Calculated properties

tetragonal plumbous iodide [P4/nmm, tetragonal]; r2SCAN+rVV10; cell volume per atom 38.4 Å³/atom; vs expt.: PbI2 (R-3m): volume 41.84 Å³/atom (diffraction)
tetragonal NiRhIr2 [P4mm, tetragonal]; r²SCAN; cell volume per atom 13.2 Å³/atom